single adsorbed Cu atom on Cu(100) surface-alloyed with Mo to 25% of the top layer; r2SCAN+rVV10 (remark: not checked against measurements; the added element's arrangement is assumed); adatom migration barrier for hopping in the most favorable direction: 0.566 eV; exchange-mechanism migration barrier of the adatom at the surface: 0.871 eV
bare Ru(0001), C atom (in C10H9Ru; bonded to H, 2 C and Ru, and to Ru of the surface; one of 2 alike) of the adsorbed product of the step RuCp2 → C10H9Ru* + H* (RuCp2 dissociates at a C-H bond of a ring), coverage 0.99 per nm²; r2SCAN on r2SCAN+rVV10 geometries (remark: the product may have lower forms); ground-state QTAIM charge of C: -0.22 e; C Bader charge (core-hole state, incl. hole charge): -1.22 e; increase in the adsorbate's Bader electron population with the core hole (an overestimate of the charge transfer): 0.65
reaction Ti(N(CH3)2)2Cl* + AlH3Cl* → TiH(N(CH3)2)2Cl* + AlH2Cl* on Al-terminated γ-TiAl(110); harmonic transition-state theory on r2SCAN+rVV10//rev-vdW-DF2 (remark: the same calculation in rev-vdW-DF2 missed its lab check on barriers; a bond is so stretched that an adsorbate may be little more than its pieces; the slab's lower magnetic state isn't used); log10 of the forward rate constant in s⁻¹ at 200 °C, per site at unit coverages: 9.3; log10 of the forward rate constant in s⁻¹ at 300 °C, per site at unit coverages: 10.0; log10 of the forward rate constant in s⁻¹ at 400 °C, per site at unit coverages: 10.4; lg(k_rev/s⁻¹) at 300 °C, site-normalised, unit coverages: 8.6
aqueous-phase [Ga(NH3)3(H2O)3]3+, octahedral, singlet; B3LYP-D4/C-PCM with no outer waters; bond distance d(O–H) for the H with the most positive atomic charge: 0.974 Å; zero point energy E_ZP: 509.9 kJ/mol; coordination number of gallium: 6
the gas-phase ion-pair formation e⁻ + WF2Cl3 → WFCl3⁺ + F⁻ + e⁻; r2SCAN-D4//ωB97X-D3(BJ) (remark: not checked against measurements); thermochemical threshold at 0 K: 9.53 eV
a-In-Zn-O (cation ratio In:Zn = 1:1), random O atom, defect-free; r2SCAN with a full core hole (remark: such values missed their lab check; a learned potential made the glass); mean O K-edge absorption centroid energy of the 10 O atoms bonded to 2 In and 2 Zn (window 528–548 eV, broadening 1 eV, energy scale calibrated to the measured peak of ZnO): 538.45 eV; mean O K-edge absorption centroid energy of the 9 O atoms bonded to 3 In and 1 Zn (window 528–548 eV, broadening 1 eV, energy scale calibrated to the measured peak of ZnO): 538.22 eV; E_centroid (O K-edge XAS, 528–548 eV, 1 eV broadening, calibrated to expt. ZnO peak, avg. of the 4 sites bonded to 4 In): 538.08 eV; mean O K-edge absorption centroid energy of the 4 O atoms bonded to 1 In and 3 Zn (window 528–548 eV, broadening 1 eV, energy scale calibrated to the measured peak of ZnO): 538.37 eV
hexagonal Zr4Al3 [P6/mmm], Zr_Al-V_Al pair; PBEsol + transition-state theory with r2SCAN vibrations (remark: the same calculation in r2SCAN missed its lab check on diffusion in compounds); log10 of the defect diffusivity in the basal plane in cm²/s at 300 °C: -19.2
amorphous Ga-Zn oxide (Ga:Zn = 1:1), Zn atom (bonded to 5 O at 1.97 to 2.43 Å), defect-free, quenched sample 1; r2SCAN with semicore states (remark: such values missed their lab check; a learned potential made the glass); ⁶⁷Zn NMR quadrupolar coupling parameter C_Q: -8.7 MHz
elementary step NH2N* + * → NHN* + H* on Mo(321); harmonic transition-state theory on RPBE//rev-vdW-DF2; base-10 logarithm of the forward reaction rate constant in s⁻¹ at 200 °C: 1.9; base-10 logarithm of the forward reaction rate constant in s⁻¹ at 300 °C: 3.9; base-10 logarithm of the forward reaction rate constant in s⁻¹ at 400 °C: 5.3; lg(k_rev/s⁻¹) at 300 °C, site-normalised, unit coverages: -1.5
Pca2₁ ZrO2 with 6.25% Ca on cation sites, compensated by vacancies on 3.12% of O sites, stress-free, one quasi-random Zr30Ca2O62 cell, uniform polarization reversal with oxygen crossing the cation planes, through Pbcm; r2SCAN+rVV10 (remark: the polar phase is strongly distorted); average anion displacement relative to the cations: 0.862 Å; Z* of an anion averaged over its travel: -1.97 e
DEA reaction of an isolated Cu(PH3) molecule yielding Cu⁻ and neutral PH3; r2SCAN-D4//ωB97X-D3(BJ) (remark: not checked against measurements); thermochemical threshold at 0 K: -0.48 eV
gas-phase ion-pair formation e⁻ + SiMe2Br → SiMeBr⁺ + CH3⁻ + e⁻; PBE0-D3(BJ)//ωB97X-D3(BJ) (remark: not checked against measurements); thermochemical threshold at 0 K: 10.90 eV
β-Si3N4, boron-on-silicon substitution; r2SCAN; net atomic charge of B from Bader analysis, defect charge state 0: 2.27 e; net atomic charge of B from Bader analysis, defect charge state -1: 2.29 e
reaction in which water breaks the Si-Cl bond of aqueous Si(OH)3-Cl, 3 further explicit waters, in pure water, associative path; ωB97M-V/C-PCM//B3LYP-D4 (remark: this method missed its lab check); Gibbs free energy of association of the separated reactants into the reactant complex at 25 °C: 6.4 kJ/mol; free energy of the Si–O bond-forming transition state TS1 relative to the isolated reactants at 25 °C: 40.1 kJ/mol; ΔG of the adduct intermediate with respect to the separate reactants at 25 °C: 17.3 kJ/mol; Gibbs free energy of TS2 (Si–Cl bond cleavage) relative to the separated reactants at 25 °C: 18.6 kJ/mol; ΔG of the product complex vs. separated reactants (25 °C): -15.6 kJ/mol
methylated amorphous SiO2 (a model of SiOCH), with 2.8 Si-CH3 and 1.4 OH per nm², reaction CHO2* + H2 → HCOOH + H* at a full inhibitor layer of HCOOH (bound by HCOOH + OH* → CHO2* + H2O; 1.4 per nm²), 1.45 nm² cell, gas at 10 Pa; transition-state theory on r2SCAN+rVV10 (remark: this method missed its lab check on layers' densities and losses; one patch of a glass that a learned potential made; the loss may only thin the layer; the slab may have a lower form); log10 of the site-normalized net reaction rate in s⁻¹ at 150 °C, with competing channels neglected: -19.5; log10 of the site-normalized net reaction rate in s⁻¹ at 250 °C, with competing channels neglected: -15.4; log10 of the site-normalized net reaction rate in s⁻¹ at 350 °C, with competing channels neglected: -12.6; log10 of the site-normalized net reaction rate in s⁻¹ at 450 °C, with competing channels neglected: -10.6
Li2PdAl [F-43m]; RPBE; lattice parameter a: 6.1697 Å [experimental value: a = 6.033 Å (diffraction)]
one F atom replacing one O atom in a-InGaZnO4, at an O site originally bonded to Ga at 1.82 Å, Zn at 2.01 Å, In at 2.11 Å, Fermi level at the conduction band minimum, against ½F2 and ½O2; HSE06 (relaxed in HSE06) (remark: a learned potential made the glass; not checked against measurements; one site in one model; the ion has left its site, so it's more like an interstitial near a neutral vacancy); energy of formation for charge state -1: 0.07 eV
amorphous oxide with a metal composition of In:Ga:Zn = 1:1:2, O atom (bonded to 2 Ga and 1 Zn at 1.82 to 1.92 Å), defect-free, quenched sample 2; HSE06 on r2SCAN geometries (remark: such values missed their lab check; a learned potential made the glass); ¹⁷O NMR quadrupolar coupling parameter C_Q: 5.59 MHz
neutral He atom interacting with a neutral Sn atom in vacuum, lowest electronic state found, head-on collision, by centre-of-mass energy; scalar-relativistic CCSD(T) (remark: not checked against measurements); r_min(E = 1 eV): 1.786 Å; r_min(E = 3 eV): 1.488 Å; r_min(E = 10 eV): 1.190 Å; r_min(E = 30 eV): 0.939 Å; r_min(E = 100 eV): 0.670 Å; r_min(E = 300 eV): 0.4559 Å
wurtzite GaN [P63mc], arsenic-on-nitrogen substitution complexed with a nitrogen vacancy, charge -1, atom: Ga with 2 N at 1.99 Å, 1 As at 2.33 Å and 1 Ga at 2.46 Å, 1.7 Å from the defect; r2SCAN; Ga Bader charge q (ground state): 0.88 e; change in Ga Bader charge relative to the perfect crystal: -0.73 e
initially clean Al(111) after adsorption of 10.9 I atoms per nm², 0.83 nm² cell; r2SCAN+rVV10 (remark: a rebuilt layer, which a real surface needn't reach; from a provisional projection); mean ICOHP before the modification step for the back bonds to aluminum that remain intact, at a lifted surface aluminum atom bonded to 1 of the added iodine atoms: -2.21 eV; avg. ICOHP, intact back bonds to Al (modified surface, lifted surface Al bonded to 1 added I): -3.14 eV
the gas-phase reaction WEt6 → WEt5 + Et; ωB97M(2)//PBE0-D3(BJ); enthalpy of bond dissociation at 298 K: 148.9 kJ/mol
otherwise clean Si(001)-2×1, reaction F* + H* → HF(g) (recombinative desorption) at neighbouring atoms of two dimers in one row (Ge-F and Ge-H), 2.36 nm² cell; RPBE//r2SCAN+rVV10 (remark: not checked against measurements; a state with two lone dangling bonds may have a lower, spin-polarized form); reaction energy to the separated products: 0.79 eV; pre-desorption reaction energy (to adsorbed products): 0.74 eV; energy needed to release the adsorbed product into the gas phase: 0.05 eV
bare monoclinic HfO2(001) substrate, ordered monolayer of the phosphonic acid C12H27O3P (R-PO(OH)2 → RPO3H* + H*, R = dodecyl, H* on a surface anion), 2.53 molecules per nm², 2 per cell; rev-vdW-DF2 (remark: this kind of calculation missed its lab check; such changes were mostly too negative; protons moved, so the layer isn't quite the equation's product; includes a rearrangement of the surface); change in work function after coating, taken as the vacuum-level step with band bending neglected: -2.03 eV